r2SCAN meta-GGA run on cobalt diselenide (space group C2/m), at 9 GPa finished: computed band gap Eg = 0.0 eV; vs experimental value: CoSe2 (Pa-3) at ambient pressure: band gap = 0 eV (a metal, no gap)
vdW-DF3-opt2 run on 2H graphite (carbon), [11-20], [0001] shear strain component = +4.5% finished: computed band gap Eg = 0.0 eV; vs experimental value: unstrained C (graphite, P63/mmc): band gap = 0.0 eV (0 K)
HSE06 hybrid DFT run on Au8TaZr (space group Cmmm) finished: computed band gap Eg = 0.0 eV
GW (G0W0 from HSE06) run on CS2 (space group Pbcn) finished: computed band gap Eg = 6.3 eV
HSE06 hybrid DFT run on Cd3S2Te (space group Cc) finished: computed band gap Eg = 1.7 eV
BLYP run on In3PAs2 (space group Pm), Pm order with 44% unlike pairs finished: computed band gap Eg = 0.0 eV; vs experimental value: In3PAs2 (alloy, F-43m): band gap = 0.7 eV (0 K, transmission edge and photoluminescence)
r2SCAN meta-GGA run on Li2Na2AgRb3Te4 (space group Fmm2) finished: computed band gap Eg = 1.4 eV
DFT (PBEsol) run on Si5C2Ge3 (space group R3m), [11-20], [1-100] shear strain component = +4.5% finished: computed band gap Eg = 0.0 eV
HSE06 hybrid DFT run on In2PtGeO6 (space group R3) finished: computed band gap Eg = 0.0 eV
HSE06+D3(BJ) run on C10H4Bi2S2 (space group P21/c), (001) biaxial strain, ε∥ = +2%, ε⊥ = 0 (remark: doubtful) finished: computed band gap Eg = 0.5 eV
r2SCANh run on SnLi4SiS6 (space group P1), under uniaxial strain of +4.5% in the [100] direction finished: computed band gap Eg = 3.4 eV
HSE06 hybrid DFT run on LiAg2TaSe4 (space group P-42m) finished: computed band gap Eg = 2.3 eV
evGW0@r2SCAN run on CS14 (space group R-3m) finished: computed band gap Eg = 4.6 eV
r2SCAN meta-GGA run on iron monosulfide (space group P-6m2), at 12 GPa (remark: not the ground state) finished: computed band gap Eg = 0.0 eV; vs experimental value: FeS (P-62c): band gap = 0.1 eV (p-type)
HSE06 hybrid DFT run on BaSrAg2O8 (space group P1), on the lattice of BaSrCu2O8 finished: computed band gap Eg = 2.2 eV
HSE06 hybrid DFT run on PbRhTiLi (space group F-43m), at the lattice parameters of LiZrRhPb finished: computed band gap Eg = 1.3 eV
OFR2 run on HfTi3CN2 (space group P1) finished: computed band gap Eg = 0.0 eV
HSE06 hybrid DFT run on WCaS4 (space group I41/a) finished: computed band gap Eg = 1.7 eV
AM05 run on CVMo (space group P3m1) finished: computed band gap Eg = 0.0 eV; vs experimental value: CVMo (hexagonal): band gap = 0 eV (a metal, no gap)
HSE12s run on Zn2Au2Pb3P4 (space group P-3m1) finished: computed band gap Eg = 0.0 eV
HSE06 hybrid DFT run on chalcopyrite CuAlS2 (space group I-42d), +1% biaxial strain in the (001) plane, other dimensions held finished: computed band gap Eg = 3.1 eV; vs experimental value: unstrained CuAlS2 (chalcopyrite, I-42d): band gap = 3.5 eV (direct)
HSE06 hybrid DFT run on ZrBa2GeO6 (space group P4/mmm), 67% unlike-species pairs, P4/mmm ordering finished: computed band gap Eg = 4.5 eV
SCAN+rVV10 run on Al4GaInSe6 (space group Cm), [010], [001] shear strain component = +1.12% finished: computed band gap Eg = 1.9 eV
MS-B86bl run on PbSnSSe (space group P2/m) finished: computed band gap Eg = 0.0 eV